Calculated properties

According to DFT (PBE), the (11-20) facet of B8 aluminium arsenide (7.5 Å thin film) has a work function φ of 5.43 eV.

According to DFT (PBEsol), a silver-for-iridium substitution in LaIrSi3 in I4mm (on 1 of 5 sublattice sites) has an electronic DOS in a window of about ±0.4 eV centered on the Fermi energy of 0.335 states/eV per atom.

At the HSE06 hybrid DFT level, a nanosheet of MoSTe in R3m (1 monolayer) (remark: doubtful) shows an electron affinity (EA) of 4.66 eV.

According to DFT (PBEsol), the (010) facet of Ta2VC3 in Immm (4.4 Å thin film) has an E_surf of 1.85 J m-2.

According to r2SCAN meta-GGA, the (010) facet of lead monotelluride (PbTe) in P6_3/mmc (11.6 Å thin film) has a mean nearest-neighbour (NN) spacing of 3.175 angstrom, a film thickness (nucleus to nucleus) of 10.27 angstrom and a shortest interatomic contact of 3.137 angstrom.

According to DFT (PBEsol), the (100) facet of Zn5S3SeTe in Imm2 (7.9 Å thin film) has a mean nearest-neighbour (NN) spacing of 2.333 angstrom, a film thickness (nucleus to nucleus) of 6.814 angstrom and a shortest interatomic contact of 2.268 angstrom.

At the DFT-LDA level, a neutral vacancy on the niobium sublattice in lithium niobite (LiNbO2) in P6_3/mmc (32-site supercell, all Δμ = 0 relative to the elemental phases) (remark: doubtful) shows an energy of formation of 4.27 eV.

According to HSE06@PBE, a neutral interstitial oxygen atom in t-elemental selenium (27-atom supercell) has a calculated width of the largest electronic gap close to EF of 0.782 eV and a calculated HOMO-LUMO gap of 0.782 eV. Experimentally, undoped Se (P3121) has a band gap of 1.8 eV (0 K).

According to DFT-LDA, Zn4ZrSnSiGeN8 in P1 has a hole effective mass (harmonic mean over directions) of 0.678 m₀.

At the WC level, neutral antisite tin on the selenium sublattice in Sn2GeSeTe2 in P3m1 (24-atom supercell) shows a calculated HOMO-LUMO gap of 0.000 eV.

According to DFT (PBEsol), the (100) facet of tetragonal BaCu2S2 (5.8 Å thin film) has an electron affinity (EA) of 3.57 eV.

According to DFT (PBEsol), ilmenite nickel titanium trioxide (remark: not the ground state) has a unit-cell parameter a of 5.003 angstrom, a c lattice constant of 13.55 angstrom, a crystal density of 5.243 g cm⁻³, a mean nearest-neighbour (NN) spacing of 1.901 angstrom and a shortest interatomic contact of 1.873 angstrom. In the lab, it shows a = 5.028, c = 13.812 Å (powder, X-ray diffraction) and a density of 5.08 g/cm³.

According to DFT-LDA, the (010) facet of VTiSi2 in Cmmm (8.4 Å thin film) (remark: doubtful: the k-mesh, or the interpolation on it, may be too coarse) has an electronic DOS in a window of about ±0.2 eV centered on the Fermi energy of 0.804 states/eV per atom.

At the WC level, neutral antisite silicon on the carbon sublattice in Ge2SiC in P-4m2 (32-site supercell, all Δμ = 0 relative to the elemental phases) (remark: doubtful: it includes the strain energy of another functional's geometry) shows an energy of formation of -1.63 eV.

At the PET-OMat-S (machine-learned potential) level, a nanosheet of GeSb2Se2Te2 in R3m (1 monolayer) (remark: doubtful: it includes the strain energy of another functional's geometry) shows an E_form of -0.13 eV atom⁻¹.

At the PBE+U level, ZrHf2TiO8 in C222 shows a volume of 13.8 Å³/atom.

According to r2SCAN meta-GGA, the (110) facet of fcc cobalt metal (7.5 Å thin film) (remark: doubtful: it includes the strain energy of another functional's geometry) has an E_surf of 2.77 J m-2. In the lab, Co (Fm-3m) shows a mean surface energy of 2.282 J/m² (high temperature, near melting point).

According to PET-OMat-S+D3(BJ) (machine-learned potential), Hg2ZnS2Se in P3m1 has an incompressibility of 56 GPa.

According to DFT (PBEsol), a copper-for-nickel substitution in YNi2Si2 in I4/mmm (doped with 25% copper) has an electronic DOS in a window of about ±0.4 eV centered on the Fermi energy of 0.495 states/eV per atom.

According to HSE06@PBE, a nanosheet of molybdenum sulfoselenide (MoSeS) in C2/m (1 monolayer) has an IP of 5.67 eV.

According to optB88-vdW, the (110) facet of B2 PdAl (6.5 Å thin film) has a work function φ of 4.64 eV.

According to SCAN, the (11-20) facet of Mg4TeSe3 in R3m (4.3 Å thin film) has an IP of 6.41 eV.

According to MACE-MPA-0 (machine-learned potential), TaNb3N4O4 in Cm has a VRH shear modulus G of 56.92 GPa, an E_VRH of 155.4 GPa, a highest Γ-point phonon frequency of the simulation cell of 880.4 1/cm, a formation energy referenced to the C2/m phases of TaNO and NbNO of -2.495 meV atom⁻¹, a Poisson's ratio (Voigt–Reuss–Hill average) of 0.365 and an isotropic aggregate VP of 6.852 km s⁻¹.

According to PBE+D3(BJ), a nanosheet of Cu2WS2Se2 in Cmm2 (1 monolayer) has a me* of 1.17 m₀.